DFT results

K3SbSe4 (potassium tetraselenoantimonate) in I-43m, cubic by r2SCAN+rVV10 => volume 31.1 Å³/atom; vs expt.: K3SbSe4 (R3c): volume = 31.74 Å³/atom (diffraction)
Rb2Zn3SiP4 in C222, orthorhombic by DD-r2SCANH with spin-orbit coupling => calculated band gap 1.66 eV
YTeBr in Pmmn, orthorhombic by r2SCAN+rVV10 => volume 34.6 Å³/atom
BSeF in Amm2, orthorhombic by DFT (PBE) => energy of formation -1.26 eV/atom
In2TeCl6 in Fm-3m, cubic by the Bethe-Salpeter equation (on r2SCAN's bands) => binding energy of the lowest singlet exciton by the Bethe-Salpeter equation 0.357 eV, height of the first bright exciton above the lowest singlet 0.000 meV, total oscillator strength of the first bright exciton 1.25 per nm³, height of the lowest singlet exciton above the lowest triplet 818.2 meV
BaTiF6 in R-3m by DFT (r2SCAN) (remark: without LO-TO splitting) => top optical phonon 618 cm-1
α-rhodium(III) oxide, temperature: 300 by Boltzmann equation in PET-MAD, on a structure that the potential relaxed and DFT didn't => mean lattice thermal conductivity at 300 K by the Boltzmann equation in a learned potential 62.16 W/(m K), lattice thermal conductivity in its best direction at 300 K by the Boltzmann equation in a learned potential 63.45 W/(m K), lattice thermal conductivity in its worst direction at 300 K by the Boltzmann equation in a learned potential 59.58 W/(m K), ratio of the best direction's lattice thermal conductivity to the worst's at 300 K by the Boltzmann equation in a learned potential 1.06, mean lattice thermal conductivity with one isotope of each element at 300 K by the Boltzmann equation in a learned potential 62.20 W/(m K), mean width of the phonons, as a share of their frequency, at 300 K by the Boltzmann equation in a learned potential 0.5 %
ZnGa2AsP2H3Se in Cmc21, orthorhombic by hybrid DFT (HSE06) => calculated least direct gap 2.44 eV, density 3.81 g/cm³, energy above competing phases 61 meV/atom
CdIn2Se4 in P-42m by hybrid DFT (HSE06) => calculated least direct gap 1.82 eV; vs expt.: smallest direct gap = 1.72 eV (photocurrent spectral response in a photoelectrochemical cell)
RbFeSeS in Immm, orthorhombic by r2SCAN+rVV10 => mean electron mass 6.05 m_e
Li2HgGeTe4 in I-42m, tetragonal by r2SCAN+rVV10 => density 5.98 g/cm³, energy above competing phases 107 meV/atom, cohesive energy 2.66 eV/atom, states at Fermi level 0.04 per eV per atom
HfTiO4 (hafnium titanate) in C2/c, monoclinic by Boltzmann equation in r2SCAN => share of the lattice thermal conductivity that is tunnelling between modes at 300 K by the Boltzmann equation in r2SCAN 8 %, mean lattice thermal conductivity in r2SCAN at 300 K 6.59 W/(m K), ratio of the best direction's lattice thermal conductivity to the worst's at 300 K by the Boltzmann equation in r2SCAN 1.42, lattice thermal conductivity in its worst direction at 300 K by the Boltzmann equation in r2SCAN 5.50 W/(m K), mean width of the phonons, as a share of their frequency, in r2SCAN at 300 K 2.4 %
CaAcTl2 in Fm-3m, cubic by DFT (r2SCAN) => net moment 0.00 μB/atom
Zr6PbSn in Pm-3, cubic by DFT (PBEsol) => energy of formation -0.32 eV/atom
PaS in Fm-3m, cubic by DFT (PBEsol) => resistivity at 300 K of a square wire 8 nm wide 17.0 μΩ cm
Na2GeSe3 in Cmc21 by r2SCAN+rVV10 => binding energy of the indirect exciton with the ions' screening 0.1314 eV, binding energy of the lowest exciton with the ions' screening 0.1314 eV, radius of the lowest exciton with the ions' screening 8.7 Å, phonon energy under which nine tenths of the ions' screening lies 40 meV, share by which the ions weaken the lowest exciton's binding 34 %, ratio of the direct exciton's binding energy to the energy of the highest polar phonons 2.74
CuZnTeI in I212121, orthorhombic by r2SCAN with spin-orbit coupling => spin splitting at the conduction edge in r2SCAN 0.000 meV, share of the valence edge's spins on one axis in r2SCAN 97 %, spin splitting at the valence edge in r2SCAN 4 meV, split-off energy of the valence edge in r2SCAN 0.418 eV, linear coefficient of the conduction edge's spin splitting in r2SCAN 0.03 eV Å
Al2SiO5 in Pnnm, orthorhombic by r2SCAN, averaged at 300 K => mean hole mass 4.06 mₑ
NaPbBi in Cmmm, orthorhombic by r2SCAN+rVV10, for the best-conducting or the mean polarisation => energy of the lowest plasmon for the best-conducting or the mean polarisation 12.77 eV
KNa2BiF6 in R3, rhombohedral by DFT (r2SCAN) => net moment 0.00 μB/atom
Li2ThP2 in P-3m1, trigonal by r2SCAN+rVV10 => density 4.97 g/cm³, energy above competing phases -25 meV/atom, cohesive energy 4.55 eV/atom
TlBSe3 in Cc by r2SCAN, of the electrons alone, at long wavelengths => birefringence 0.358, refractive index 2.784
LiCuIn2O4 in P-3m1, trigonal by DFT (r2SCAN) => density 6.18 g/cm³, energy above competing phases 29 meV/atom, cohesive energy 4.33 eV/atom
LiTmSn2 in P4/mmm by DFT (r2SCAN) => density 7.52 g/cm³, states at Fermi level 0.533 per eV per atom